Computed values

At the r2SCAN level, Hf2VPd2Ni2As4 (space group Pm) shows a density of states within about 0.4 eV of the Fermi energy of 0.350 states/eV per atom, a spin polarization near EF of 31.36 % and a highest spin moment of any atom of 1.769 μB.

At the PBEsol level, Ga substituting for Ge in Ag2ZnGeSe4 (space group I-4) (1 in 5) shows a substitution energy of -0.42 eV.

According to optPBE-vdW, V(Sn)⁰ (site 1 of 3) in Sn3In2S7 (space group P21/m) (48-atom cell) has a calculated largest gap near EF of 0.396 eV and a calculated E_LUMO − E_HOMO of 0.309 eV.

According to rMS-RPBEl, the copper(II) tantalate (0 0 1) surface (space group P-1) (11.9 Å film) (remark: not the ground state; doubtful: it includes the strain energy of another functional's geometry) has a specific surface energy of 0.91 J/m^2.

According to r2SCAN, Sn3Sc4Y2O2 (space group I4/mmm) has a ΔEf of -1.73 eV atom⁻¹.

At the PBEsol level, the (010) surface of TaNbAsP (space group Cm) (5.1 Å film) shows a specific surface energy of 2.75 J/m^2.

At the vdW-DF2 level, Fe substituting for Cu in CuAlTe2 (space group I-42d) (1 in 8) (remark: doubtful: it includes the strain energy of another functional's geometry) shows a substitution energy of 0.90 eV.

According to LDA, Be(Mg) in magnesium acetylide (space group P42/mnm) (25% Be) (remark: doubtful: the cell's symmetry or starting geometry may have kept it from a lower structure) has a calculated largest gap near EF of 2.475 eV and a calculated E_LUMO − E_HOMO of 2.475 eV.

According to OFR2, Al3AgCuSc (space group P63/mmc) (remark: doubtful: it includes the strain energy of another functional's geometry) has a ΔEf of -0.27 eV atom⁻¹.

According to HSE06@PBE, a nanosheet of cadmium(II) chloride (space group R-3m) (5 layers) has a calculated energy gap of 4.91 eV. In experiments on bulk CdCl2 (R-3m), the band gap is 6.4 eV (single crystal, near-normal-incidence reflectance).

According to PET-OMAD-S (machine-learned potential), GaRhCaSr (space group R3m) has a ΔEf of -0.49 eV atom⁻¹.

According to HISS, V(C)⁰ (next to 6 Hf) in HfNbCSn (space group P-3m1) (32-atom cell) has a density of states within about 0.4 eV of the Fermi energy of 0.346 states/eV per atom.